Calculated properties

Crystal & Symmetry & System & lab value & Method & Remark & Volume [Å³/atom] \\
\hline
AlBGa2P4 & R3m & (11-20)-plane biaxial strain: -2.25% & - & DFT (PBEsol) & - & 17 \\
CsGaSe2 & C2/c & 0.5 GPa & - & MACE-MPA-0 (machine-learned potential) & - & 35 \\
Ag4AlCa & F-43m & - & - & DFT (r2SCAN) & - & 20 \\
Cd2MgS2Te & P3m1 & - & - & SevenNet-l3i5 (machine-learned potential) & - & 28 \\
CoRuSc2 & P4/mmm & - & - & r²SCAN+SOC & - & 16 \\
Cu2LuTe4Y & P2/m & - & - & DFT (r2SCAN) & - & 28 \\
Ba4RhAsBrCl & P2/m & - & - & DFT (PBEsol) & - & 34 \\
AuSbO4 & C2/c & - & - & DFT-LDA & - & 16 \\
C2O6RbSc & R-3 & - & - & MACE-MPA-0 (machine-learned potential) & - & 14 \\
MgLa3Y2 & P4/mmm & +0.75% uniaxial strain along [110] & - & DFT (r2SCAN) & doubtful: it relaxed to a cell whose proportions differ from the given one's by over 8% & 34 \\
Pd5SnY & P4/mmm & - & - & DFT (r2SCAN) & - & 18 \\
Cr2MoN4V & P3m1 & - & - & hybrid DFT (HSE06) & - & 8 \\
NPdZr2 & R3m & - & - & BLYP & - & 17 \\
Zr5MoN6 & P-3m1 & - & - & rMS-RPBEl & - & 12 \\
O3PbZr & P21/m & - & O3PbZr (Pbam): volume = 14.27 Å³/atom (100 K, diffraction) & DFT (r2SCAN) & - & 14 \\
fcc Cu & - & -2% [001] uniaxial strain & unstrained Cu (Fm-3m): volume = 11.81 Å³/atom (diffraction) & MEAM (force field) & - & 12 \\